Calculated properties

LaMgAg2Al2 in P-3m1, #164 | r²SCAN | density of states at the Fermi level 0.57 per eV per atom
CaPd2Au3 in P6/mmm, #191 | r²SCAN (remark: metallic, and in good metals electrons carry most of the heat) | B/G 2.68 | longitudinal sound velocity 3.90 km s⁻¹ | shear sound velocity 1.95 km s⁻¹ | average speed of sound 2.18 km s⁻¹ | Debye characteristic temperature 241 K | κph,min 0.60 W/mK
HfNb2Te2 in I4/mmm, #139 | r2SCAN+rVV10 | Hf 5d PDOS at EF (states/eV/Hf atom) 0.47 | Nb 4d PDOS at EF (states/eV/Nb atom) 1.00 | Te 5s PDOS at EF (states/eV/Te atom) 0.026 | Te 5p PDOS at EF (states/eV/Te atom) 0.16
Cs2TlGa3F12 in R-3m, #166 | r²SCAN | mean atoms-in-molecules (AIM) basin volume for Cs 37.0 Å3 | mean atoms-in-molecules (AIM) basin volume for Tl 27.3 Å3 | mean atoms-in-molecules (AIM) basin volume for Ga 6.5 Å3 | mean atoms-in-molecules (AIM) basin volume for F 14.7 Å3
HfCo4Rh in F-43m, #216 | r²SCAN | real part of the dielectric function at 633 nm -6.4 | imaginary part of the relative permittivity at 633 nm 20
ordered Ta0.5Nb0.5MoB2 in Amm2, #38 | r²SCAN | heat of formation -0.70 eV/atom
MgZrAg2 in P4/mmm | r²SCAN | μ_Zr 0.53 μB
C4H10CuN12 in P2_1/c, #14 | HSE | largest sphere-integrated Cu moment magnitude 0.71 μB
LiLaO2 in P2_1/c, #14 | r²SCAN | mean atoms-in-molecules (AIM) basin volume for Li 3.1 Å3 | mean atoms-in-molecules (AIM) basin volume for La 18.3 Å3 | mean atoms-in-molecules (AIM) basin volume for O 15.5 Å3
BaSrAsCl in R3m, #160 | HSE | calculated electronic band gap 1.85 eV
Ca6Pd5Ag in Cmmm, #65 | r²SCAN | density of states at the Fermi level 0.29 per eV per atom
BaNi2Si2 in Cmcm, #63 | r²SCAN | ε2 at 3 eV excluding the intraband (Drude) term 7.8 | ε2 at 5 eV excluding the intraband (Drude) term 5.8
Sr5Au2In in I4/mcm, #140 | r²SCAN | atomic volume 35.2 A^3/atom
Cu2ScCrO4 in P-3m1, #164 | r2SCAN+U | CBM effective mass 1.10 m0
KAlSi3O8 in P-1 | r²SCAN | second-order elastic constant C44 39.2 GPa | second-order elastic constant C55 18.3 GPa | second-order elastic constant C66 20.6 GPa | second-order elastic constant C14 -0.4 GPa | second-order elastic constant C15 8.5 GPa | second-order elastic constant C16 -1.1 GPa
C18H17BrO2S in P-1, #2 | r2SCAN+rVV10 | 2p-projected electron count per C site in the occupied bands 2.8 | band center ε_2p − E_VBM of occupied C states -4.69 eV | 1s-projected electron count per H site in the occupied bands 0.7 | band center ε_1s − E_VBM of occupied H states -5.13 eV | 2p-projected electron count per O site in the occupied bands 4.5 | band center ε_2p − E_VBM of occupied O states -4.05 eV
FeGaAl in Pmmm | r²SCAN | density of states at the Fermi level 0.087 per eV per atom
Sb2Te3 in C2/m, #12 | r2SCAN+rVV10 | band gap pressure coefficient -172 meV/GPa | calculated change in band gap per unit volumetric strain 3.23 eV | calculated direct-gap volume deformation potential aV 3.85 eV | bulk modulus −V(∂P/∂V) 18.8 GPa; vs measured: Sb2Te3 (R-3m): bulk modulus = 44.8 GPa (single crystal)
TlNiAlF6 in P312, #149 | r2SCAN+U | 3p-projected electron count per Al site in the occupied bands 0.5 | band center ε_3p − E_VBM of occupied Al states -4.46 eV | 2p-projected electron count per F site in the occupied bands 5.7 | band center ε_2p − E_VBM of occupied F states -3.37 eV
CuPtO3 in Cmmm, #65 | HSE | largest sphere-integrated Cu moment magnitude 0.77 μB
Fe3Al2B2 in Cmmm | r²SCAN | second-order elastic constant C44 131 GPa | second-order elastic constant C55 160 GPa | second-order elastic constant C66 143 GPa
Y2Rh6B in Fm-3m, #225 | r²SCAN | lightness in the CIE L*a*b* color space 75 | CIELAB red-green coordinate a* -6 | b* -8 | chroma (C*ab) 11
BaNiSb2 in Cmcm, #63 | r2SCAN+rVV10 | heat of formation -0.74 eV/atom
CsGdZnS3 in Cmcm | HSE | calculated Eg (direct) 3.69 eV; vs measured: band gap = 3.7 eV
CaLaN4 in C2, #5 | r²SCAN | lightness in the CIE L*a*b* color space 81 | CIELAB red-green coordinate a* -4 | b* 26 | chroma (C*ab) 26
HfRuIrAl in F-43m, #216 | r²SCAN | heat of formation -1.04 eV/atom
CaBiGaO4 in Cmcm, #63 | r²SCAN | ρ 6.17 g/cc
RbNb2PS10 in Pc, #7 | r²SCAN | K0 16 GPa
Ca2Au2Al in C2/c, #15 | r²SCAN | lightness in the CIE L*a*b* color space 87 | CIELAB red-green coordinate a* 0.00 | b* 2 | chroma (C*ab) 2
RbK2Au3Sb2 in R-3m, #166 | r2SCAN+rVV10 shifted to the HSE06 gap | calculated onset energy in excess of the band gap Eg 0.12 eV | threshold energy for direct absorption of 10 per micrometer 2.04 eV | direct optical absorption coefficient α at λ = 589 nm 17 per μm | photovoltaic efficiency limit of a 0.5 μm film from direct optical transitions 28.7 %
Mn2RuSi in F-43m, #216 | r²SCAN | Mn 3d PDOS at EF (states/eV/Mn atom) 0.65 | Ru 4d PDOS at EF (states/eV/Ru atom) 0.54 | Si 3p PDOS at EF (states/eV/Si atom) 0.24
Sc6PN2S3 in C2/m, #12 | r²SCAN | 3d-projected electron count per Sc site in the occupied bands 1.7 | occupied Sc 3d band centre relative to EF -3.44 eV | 3p-projected electron count per P site in the occupied bands 4.0 | occupied P 3p band centre relative to EF -3.55 eV | 2p-projected electron count per N site in the occupied bands 4.3 | occupied N 2p band centre relative to EF -4.20 eV